Computed values

| formula | symmetry | case | lab value | functional | remark | result |
|---|---|---|---|---|---|---|
| MoSe₂ | - | substitutional phosphorus impurity at the selenium site (PSe) in a sheet, 1-in-24 replacement | - | HSEsol | - | electron affinity 5.4 eV |
| GaAl5PAs5 | P3m1 | neutral P-on-Al antisite (site 2 of 5), 36-atom cell | - | PBE | - | mean outward shift of the defect site's first shell of neighbours 0.043 Å; largest shift of a host atom 0.320 Å |
| monoclinic MoNbS₄ | C2/m, monoclinic | 2D form, 2 monolayers | - | PBE+D3(BJ) | - | work function 6.1 eV |
| (001)-oriented beta-tin Si surface | - | slab thickness = 4.0 Å | bulk Si (diamond structure, Fd-3m): band gap 1.12 eV | LDA | - | calculated band gap 0.0 eV |
| orthorhombic HfSiO₄ | Cmmm, orthorhombic | - | HfSiO4 (amorphous): band gap 6.0 eV | PBE0@PBE | - | calculated band gap 4.4 eV |
| FePd2Ni4 | C2/m | (100) surface, 8.5 Å film | - | PBEsol | - | calculated band gap 0.0 eV |
| (110)-oriented NaCl-type SrO surface | - | slab thickness = 7.2 Å | - | r2SCAN | - | ionization energy 3.2 eV |
| α-GeSe | - | - | a = 10.818, b = 3.833, c = 4.388 Å (powder XRD, on the paper's own axes) | rev-vdW-DF2 | - | lattice constant a 11.07 Å; lattice constant b 3.898 Å; lattice constant c 4.372 Å |
| tetragonal ordered CuI₀.₅Cl₀.₅ | P4̄m2, tetragonal | - | - | PET-OMat-S (machine-learned potential) | - | volume 24 Å³ per atom |
| NaMoO2 | R-3m | (11-20) surface, 8.5 Å film | - | PBEsol | - | work function 2.4 eV |
| CsRbH2 | R-3m | (11-20) surface, 8.8 Å film | - | PW91 | doubtful: it includes the strain energy of another functional's geometry | surface energy 0.2 J/m² |
| InGaAlN3 | P21 | (100) surface, 9.8 Å film | - | PBEsol | - | surface energy 1.9 J/m² |
| orthorhombic NiPtSi₂ | Pmc2₁, orthorhombic | neutral nickel vacancy (VNi), 32-atom cell, chemical potentials of the pure elements | - | PBEsol | - | formation energy 1.9 eV |
| (100)-oriented monoclinic ZnSiO₃ surface | C2/m, monoclinic | slab thickness = 5.9 Å | - | HSE06@PBE | - | calculated band gap 4.4 eV |
| (100)-oriented t-HfO₂ surface | - | slab thickness = 5.4 Å | bulk HfO2 (monoclinic, P21/c): smallest direct gap 5.61 eV (powder, 300 K, diffuse reflectance) | HSE06@PBE | - | calculated smallest direct gap 4.289 eV |
| rhombohedral Sn₂TiSe₆ | R3̄, rhombohedral | neutral tin vacancy (VSn), 36-atom cell, chemical potentials of the pure elements | - | PET-OMat-S (machine-learned potential) | doubtful: it includes the strain energy of another functional's geometry | formation energy 3.0 eV |
| rhombohedral MoSnPtSe₆ | R3, rhombohedral | - | - | rev-vdW-DF2 | - | lattice constant a 6.640 Å; lattice constant c 16.39 Å; density 7.034 g/cm³; mean distance to the nearest neighbour 2.556 Å; mean spacing of the layers 5.463 Å |
| monoclinic Ga₃In₃As₂P₄ | Cm, monoclinic | - | - | PBE+D3(BJ) | - | hole mass (harmonic mean over directions) 0.107 m_e |
| monoclinic ordered Sn₀.₂₅Ge₀.₇₅ | Cm, monoclinic | neutral germanium vacancy (VGe) (site 8 of 9), 24-atom supercell | - | PBEsol | - | mean outward shift of the defect site's first shell of neighbours -0.313 Å; largest shift of a host atom 0.575 Å |
| monoclinic SnSi₄C₃Ge₂ | Cm, monoclinic | neutral lithium at an interstitial site (Liᵢ), 30-atom supercell | - | PBEsol | - | largest shift of a host atom 0.131 Å |
| monoclinic GaCa₂Sr₂LiAs₄ | Cm, monoclinic | - | - | PET-OMat-S (machine-learned potential) | - | formation energy -1.0 eV per atom |
| ZnSiN2 | R3m | (11-20) surface, 6.2 Å film | - | PET-OMAD-S (machine-learned potential) | - | surface energy 1.2 J/m² |
| monoclinic Al₈Co₃ | C2/m, monoclinic | - | - | SevenNet-0 (machine-learned potential) | - | volume 13 Å³ per atom |
| r-BN | R3m | sheet, 4 layers | BN (R3m): optical gap 6.15 eV (film, 1 layer, 4 K, deep-UV reflectance contrast) | HSE06@PBE | - | calculated band gap 5.4 eV |
| orthorhombic NbZr₃N₄ | Cmmm, orthorhombic | neutral zirconium vacancy (VZr) (site 1 of 2), 32-atom supercell | - | PBEsol | - | mean outward shift of the defect site's first shell of neighbours 0.054 Å; largest shift of a host atom 0.140 Å |
| Si5C4Ge | Cm | neutral Si vacancy (site 3 of 5), 30-atom cell | - | GFN1-xTB (tight binding) | - | density of states within about 0.4 eV of the Fermi level 0.273 states/eV per atom |
| rhombohedral InSbSe₃ | R3m, rhombohedral | 2D form, 2 monolayers | - | HSE06@PBE | doubtful | ionization energy 6.0 eV |
| rhombohedral ordered In₀.₄Al₀.₆Sb | R3m, rhombohedral | - | - | PBE | - | lattice constant a 4.514 Å; lattice constant c 55.34 Å; density 4.690 g/cm³; mean distance to the nearest neighbour 2.725 Å; shortest distance between two atoms 2.685 Å |
| cubic ordered ZnTe₀.₂₅Se₀.₇₅ | P4̄3m, cubic | neutral antisite tellurium on the selenium sublattice (TeSe), 32-atom supercell | - | PBE | - | mean outward shift of the defect site's first shell of neighbours 0.131 Å; largest shift of a host atom 0.131 Å |
| trigonal AlGa₂P₂As | P3m1, trigonal | - | - | PET-OMAD-S (machine-learned potential) | without LO-TO splitting | highest zone-center phonon 424 cm⁻¹ |
| rhombohedral Ge₂BiSbTe₅ | R3m, rhombohedral | - | - | revPBE | doubtful: it includes the strain energy of another functional's geometry | formation energy -0.1 eV per atom |
| Janus SnSSe | P3m1, trigonal | 2D form, 4 monolayers | - | PBEsol+D3 | doubtful | electron affinity 5.1 eV |